formula & space group & experimental value & method & result \\
\hline
BaCuO$_7$V$_2$ & Pnma, no. 62 & - & r2SCAN+U & Curie–Weiss temperature 3.2 K \\
BeNiGe2O6 & C2/c & - & r2SCAN+U & spacing between the uppermost valence band and the next one of like spin 0.13 eV \\
Rb3KCe2Se6 & C2/m & - & r2SCAN+rVV10 & energy spacing of the two uppermost valence bands 0.06 eV \\
hcp yttrium trihydride & P6$_3$cm, no. 185 & YH3 (P63cm): optical gap 2.66 eV (at room temperature, by optical transmission, on an epitaxial film) & HSE06 & calculated bandgap energy 0.44 eV \\
Al$_2$BaCu$_2$ & I4/mmm, no. 139 & - & r2SCAN & Re ε$_r$ at 633 nm wavelength -6.8; imaginary part of the relative permittivity at 633 nm 20 \\
Cu$_5$HfPt$_6$ & Cmmm, no. 65 & - & r2SCAN & volume-normalized absorption cross section of a small nanosphere in water (400–700 nm) 14 μm²/μm³; volume-normalized absorption cross section of a small nanosphere in water (700–1350 nm) 4.9 μm²/μm³ \\
PTe$_4$Zr$_4$ & C2/m, no. 12 & - & r2SCAN+rVV10 & mean Bader basin volume V$_{Bader}$ of Zr 15.2 Å^3; mean Bader basin volume V$_{Bader}$ of P 23.9 Å^3; mean Bader basin volume V$_{Bader}$ of Te 35.9 Å^3 \\
BaNaP & P$\bar{6}$2m, no. 189 & - & GW (G0W0 from r2SCAN) & calculated bandgap energy 1.81 eV \\
N$_7$OTi$_8$ & Fm$\bar{3}$m, no. 225 & - & r2SCAN & electric field gradient V$_{zz}$ at O 0.00 ×10²¹ V/m² \\
FeGeNi$_2$ & P4/mmm, no. 123 & - & r2SCAN & 3d-projected electron count per Ni site in the occupied bands 8.9; occupied Ni 3d band centre relative to E$_F$ -2.14 eV; 3d-projected electron count per Fe site in the occupied bands 6.7; occupied Fe 3d band centre relative to E$_F$ -3.24 eV; 4s-projected electron count per Ge site in the occupied bands 1.5; occupied Ge 4s band centre relative to E$_F$ -9.85 eV \\
Li2BaGeTeSe3 & Cm & - & HSE06 & calculated E$_g$^dir 1.79 eV; calculated band gap including spin-orbit coupling 1.77 eV; calculated spin-orbit-corrected direct band-gap energy 1.77 eV \\
Pb2P2O7 & P-1 & - & r2SCAN & calculated spin-orbit-corrected direct band-gap energy 4.03 eV \\
BaRbSb & P6$_3$/mmc, no. 194 & - & r2SCAN+rVV10 & energy spacing of the two uppermost valence bands 1.06 eV \\
CoGdO$_6$Te & P$\bar{3}$1c, no. 163 & - & r2SCAN+U & nearest-neighbour Co–O distance 1.91 Å; nearest-neighbour Te–O distance 1.93 Å; nearest-neighbour Gd–O distance 2.33 Å \\
HfRuSc & Amm2, no. 38 & - & r2SCAN & stiffness coefficient c$_{44}$ 69.8 GPa; stiffness coefficient c$_{55}$ 74.8 GPa; stiffness coefficient c$_{66}$ 57.6 GPa \\
AuFO$_2$ & C222$_1$, no. 20 & - & r2SCAN+rVV10 & E$_f$ -0.36 eV atom⁻¹ \\